Compound  Space group  System  Theory  Result  experimental value
8H-SiC  -  -  r²SCAN+D4  volume 10.3 Å³ per atom  volume 10.34 Å³/atom (8-layer polytype, diffraction)
Ca2AuZn3  R-3m, no. 166  -  DFT (PBEsol)  elastic constant C33 111.8 GPa; elastic constant C44 31.18 GPa; Drude plasma energy (mean over directions) 5.987 eV; Drude plasma energy (in the basal plane) 6.070 eV; Drude plasma energy (along c) 5.816 eV; resistivity times mean free path, ρλ (mean over directions) 10.73 10⁻¹⁶ Ω m²  -
KMg2Cd2Sb3  R-3m, no. 166  -  r2SCAN meta-GGA  hole mass (harmonic mean over directions) 0.124 m_e  -
ZrAuAl2  P4/mmm  -  optB88-vdW  density of states within about 0.2 eV of the Fermi level 0.415 states/eV per atom; mean Fermi velocity 5.911 10⁵ m/s  -
Ti3AlB4  Pmmm, no. 47  -  r2SCAN meta-GGA  energy of formation -0.92 eV per atom  -
CsGaPH  P3m1, no. 156  -  DFT (PBEsol)  elastic constant C13 21.00 GPa; elastic constant C33 49.51 GPa; elastic constant C44 27.45 GPa; Poisson's ratio (Hill average) 0.233; longitudinal speed of sound in a polycrystal 4.059 km/s; transverse speed of sound in a polycrystal 2.395 km/s  -
C3S2  Cmce  at 1 GPa  HSE06+D3  theoretical band gap 2.49 eV  -
MgTiF6  Fm-3m, no. 225  fixed MgZrF6 cell  HSE06+BSE  binding energy of the lowest direct exciton 3.722 eV; energy of the lowest bright exciton 4.176 eV; refractive index at 589 nm with excitons 1.577  -